Calculated properties

With DFT-PBE, we obtain for MoNbO₄ (Cmmm) a V/N of 11.6 Å3/atom.

Calculations on AgLaO₂ (P6₃/mmc) (at 5 GPa) with DFT-PBE yield a V/N of 18.7 Å3/atom.

Calculations on Ga₃InO₆ (Cm) (+4.5% biaxial strain in the (001) plane) with DFT-PBE yield a V/N of 12.7 Å3/atom.

With DFT-PBEsol, we obtain for Zr₃Hf₂C₅ (R-3m) a V/N of 12.5 Å3/atom.

Calculations on TiZrHfN₃ (P3m1) with DFT-PBE yield a V/N of 11.2 Å3/atom.

Calculations on ZnPb₂Te₃ (P-3m1) with SevenNet-0 (machine-learned potential) yield a V/N of 31.2 Å3/atom.

Calculations on fcc Rh with DFT-PBE yield a V/N of 14.1 Å3/atom. Experimentally, Rh (Fm-3m) has a volume of 13.75 Å³/atom (diffraction).

With MACE-MPA-0 (machine-learned potential), we obtain for CoO (R3m) (-3% biaxial strain in the (0001) plane) a V/N of 11.9 Å3/atom. As measured, unstrained CoO (Fm-3m) has a volume of 9.65 Å³/atom (diffraction).

With DFT-PBE, we obtain for MoWN₂ (P-3m1) (+0.5% uniaxial strain along [0001]) a V/N of 10.2 Å3/atom.

Calculations on TaK₂SbO₆ (P4/mmm) with DFT-r2SCAN yield a V/N of 12.6 Å3/atom.

With rev-vdW-DF2, we obtain for Pt₂SSeTe₂ (Pm) (-2% biaxial strain in the (001) plane) a V/N of 21.3 Å3/atom.

With DFT-r2SCAN, we obtain for WTiN₂ (R-3m) a V/N of 9.8 Å3/atom.